Task: estimate the DFT-r2SCAN result for WOSe [#187] (remark: doubtful: it includes the strain energy of another functional's geometry).
Answer: heat of formation -1.07 eV atom⁻¹

Task: estimate the DFT-r2SCAN result for Na substituting for Sr in Sr2HfRuO6 [I4/m] (1 in 6) (remark: doubtful: it includes the strain energy of another functional's geometry).
Answer: substitution energy E_sub 3.02 eV

Task: estimate the rVV10 result for InGaNSb [#8].
Answer: average volume per atom 21.6 A^3/atom

Task: estimate the optB88-vdW result for ordered WS0.75Te1.25 [#8].
Answer: calculated maximum gap around the Fermi energy 0.615 eV and calculated electronic gap between occupied and empty levels 0.615 eV

Task: estimate the DFT-PBE result for the (11-20) surface of Sn4C3Ge [R3m] (7.5 Å film).
Answer: specific surface energy 0.89 J m-2

Q: What does DFT (LDA) give for CaCo2As2 [#139]?
A: The electronic density of states near the Fermi level (within about 0.2 eV) is 0.647 states/eV per atom, the DOS spin polarization near EF is 12.72 % and the largest local magnetic moment (spin contribution) is 0.597 μ_B.
In the lab, it shows an ordered moment of 0.37 μB (for Co, 10 K, saturation magnetisation).

Task: estimate the PET-OMat-S (machine-learned potential) result for Rh2CoNiTi3Al [#38].
Answer: bulk modulus B0 163 GPa

Task: estimate the DFT-PBE result for the (111) surface of molybdenum (Mo) (5.4 Å thick layer).
Answer: electronic density of states near the Fermi level (within about 0.2 eV) 1.277 states/eV per atom